formula, space group, case, measured, functional, remark, result
CdZnO₂, "P3m1, No. 156", -, -, PET-OMat-S (machine-learned potential), without LO-TO splitting, maximum zone-center phonon frequency (no LO-TO splitting) 511 1/cm
PbSrHf₂O₆, "Fm3̄m, No. 225", -, -, r2SCAN meta-GGA, -, theoretical bandgap 3.63 eV
EuPdCd, Pnma, -, -, PBE+U, -, E_f -0.59 eV/atom
SrSnSe2Te, R3m, -, -, rVV10, -, E_f -0.78 eV/atom
orthorhombic GeS, "Pnma, No. 62", uniaxial [010] strain of +2%, unstrained GeS (Pnma): band gap = 1.6 eV, GW (G₀W₀@PBE), -, theoretical bandgap 1.42 eV
InGaSb₂, "P3m1, No. 156", -, -, GGA-PBE, without LO-TO splitting, maximum zone-center phonon frequency (no LO-TO splitting) 212 1/cm
CuO, P63/mmc, at 2.5 GPa, -, GGA-PBEsol, doubtful, lattice parameter a 3.166 Å; c-axis length 16.18 Å; avg. NN distance rNN 1.829 Å
Ti₂GaAl, "Cmmm, No. 65", biaxially strained by -0.75% in the (100) plane, -, r2SCAN meta-GGA, -, theoretical bandgap 0.00 eV
Ta2O5, I4/mmm, -, "Ta2O5 (β, orthorhombic): formation enthalpy = -2047.3 kJ/mol", optB88-vdW, -, E_f -2.96 eV/atom
CdHgSe₂, "P4̄m2, No. 115", -, -, r2SCAN meta-GGA, -, V/N 29.3 Å^3/atom
karelianite (V₂O₃), -, pressure: 15 GPa, V2O3 (R-3c) at ambient pressure: volume = 9.91 Å³/atom (diffraction), GGA-PBEsol, -, V/N 8.9 Å^3/atom
FeCo₂MoO₆, "R3, No. 146", -, -, PBE+U, -, V/N 10.7 Å^3/atom
Sr2MnCoO6, P4/mmm, -1.5% biaxial strain in the (110) plane, -, GGA-PBE, -, V/N 11.1 Å^3/atom
Sc₂AuCdGe₂, "Pmm2, No. 25", -, -, MACE-MPA-0 (machine-learned potential), -, V/N 19.6 Å^3/atom
Sn2STe, Cm, -3% uniaxial strain along [100], -, GGA-PBE, -, V/N 28.4 Å^3/atom
Cu₂NBr, "P3m1, No. 156", -, -, GGA-PBE, -, mean density of states in a window of roughly ±0.2 eV centred on EF 1.023 states/eV per atom; average electron speed at the Fermi level 2.102 10⁵ m/s; spin polarization near the Fermi level -28.11 %; highest spin moment of any atom 0.204 Bohr magnetons
Pb2GeSn, P3m1, -, -, GGA-PBE, -, mean density of states in a window of roughly ±0.2 eV centred on EF 0.600 states/eV per atom
Pb₂ZrHfO₆, "R3m, No. 160", -, -, GGA-PBE, doubtful, reciprocal of the direction-averaged inverse hole effective mass 0.933 m_0
BaSr2Ti3O9, P4/mmm, +3% uniaxial strain along [110], -, DFT-LDA, -, reciprocal of the direction-averaged inverse hole effective mass 1.148 m_0
Al₃PAsSb, "P3m1, No. 156", biaxially strained by -1.5% in the (0001) plane, -, DFT-LDA, -, E_strain 5.159 meV atom⁻¹; mean in-plane stress σ∥ (positive = tensile) -2.372 GPa
2H-WTe₂, -, -, -, rev-vdW-DF2, -, V/N 26.6 Å^3/atom
PdTe2, P-3m1, at 1 GPa, -, DFT-LDA, doubtful, average electron speed at the Fermi level 6.334 10⁵ m/s
Chevrel-phase Mo₆SnS₈, -, uniaxial [0001] strain of -0.8%, "unstrained Mo6SnS8 (R-3): a = 9.164, c = 11.38 Å (diffraction)", GGA-PBEsol, -, lattice parameter a 9.085 Å; c-axis length 11.24 Å; D_calc 5.894 g/cm^3; avg. NN distance rNN 2.412 Å; minimum distance from Mo to its nearest neighbors 2.373 Å; longest Mo–neighbour distance in the first coordination sphere 2.744 Å
Hf₃Co₂Si₃, "Cmcm, No. 63", biaxially strained by +2% in the (001) plane, -, GGA-PBE, -, mean density of states in a window of roughly ±0.4 eV centred on EF 0.722 states/eV per atom; mean in-plane stress σ∥ (positive = tensile) 6.533 GPa
Ni₃Cu₂Al₅, "P4/mmm, No. 123", uniaxial [110] strain of -1.5%, -, GGA-PBEsol, -, stress along the uniaxial loading direction (positive for tension) -2.978 GPa
Pd₃Rh₃SbBi₅, "Cm, No. 8", uniaxial [010] strain of +1.2%, -, MACE-MPA-0 (machine-learned potential), -, V/N 22.0 Å^3/atom
HgZn₂SeTe₂, "P3m1, No. 156", biaxially strained by +1.5% in the (101̄0) plane, -, Stillinger-Weber (force field), without LO-TO splitting, maximum zone-center phonon frequency (no LO-TO splitting) 289 1/cm
In₄N₂PSb, "Cm, No. 8", biaxially strained by +2% in the (001) plane, -, r2SCAN meta-GGA, -, V/N 22.5 Å^3/atom
VSe2, -, sheet, -, GGA-PBEsol, -, mean density of states in a window of roughly ±0.2 eV centred on EF 0.655 states/eV per atom; spin polarization near the Fermi level -14.80 %; highest spin moment of any atom 0.379 Bohr magnetons
Pb₂ZnS₂Se, "I4̄m2, No. 119", -, -, MS2, doubtful: it includes the strain energy of another functional's geometry, E_f -0.36 eV/atom
Li₆Cl₅I, "Cmmm, No. 65", -, -, HSE06@PBE, -, theoretical bandgap 6.63 eV
Cd₃MgSe₃Te, "P3m1, No. 156", uniaxial [112̄0] strain of +1%, -, GGA-PBEsol, -, effective mass of electrons 0.08 m_0